Computed values

B4N3As (P-6m2, #187)
functional: DFT-LDA
computed band gap E_g: 0.4 eV

TiWSi4 (F222, #22), -1.6% biaxial strain parallel to (001)
functional: DFT (PBEsol)
average DOS within approximately ±0.2 eV of the Fermi level: 0.330 states/eV per atom
energy relative to the unstrained structure: 8.071 meV/atom
direction-averaged in-plane stress σ_ip (positive for tension): -5.906 GPa

LaTi2BiO6 (R32, #155)
functional: WC
cell volume per atom: 12 Å^3/atom

WMoS4, sheet
functional: HSE06@PBE
electron affinity (EA): 3.7 eV

HfZr3Ti2N6 (Cm)
functional: PET-OMat-S (machine-learned potential)
lowest ω_opt(Γ) (< 0 if imaginary): 112.2 cm^-1

4H-Ge, under an applied pressure of 6 GPa
functional: DFT (PBE)
cell volume per atom: 22 Å^3/atom
experimental value: Ge (Fd-3m) at ambient pressure: volume = 22.64 Å³/atom (298 K, diffraction)

CdAl2SnO6 (P-3m1, #164)
functional: PBE0
computed band gap E_g: 1.1 eV

3C-Ag
functional: SCC-DFTB (tight binding)
average DOS within approximately ±0.2 eV of the Fermi level: 0.338 states/eV per atom
mean Fermi velocity ⟨v_F⟩: 11.65 10⁵ m/s

ScNb2VB4 (P1, #1), ordered P1 structure with 50% unlike-atom pairs
functional: revPBE
computed band gap E_g: 0.0 eV

NiGe2 (Cmce, #64)
functional: DFT-LDA
cell volume per atom: 14 Å^3/atom

Fe3IrNi2B6 (Amm2, #38)
functional: DFT (PBE)
net magnetic moment μ: 0.2 μB/atom

SrGeCO (P3m1)
functional: DFT (PBEsol)
effective mass of electrons: 0.15 m₀

InGaP2 (P3m1)
functional: DFT (PBEsol)
E_form: -0.3 eV/atom

ordered Hg0.5Cd0.5Se0.5Te0.5 (Pmm2, #25)
functional: Stillinger-Weber (force field)
cell volume per atom: 31 Å^3/atom

In4TeSe2S (Fmm2)
functional: DFT (PBE)
lowest ω_opt(Γ) (< 0 if imaginary): -36.78 cm^-1

GaSbSeTe2 (Imm2, #44), +0.5% strain applied along the [001] axis
functional: PET-OMat-S (machine-learned potential)
cell volume per atom: 28 Å^3/atom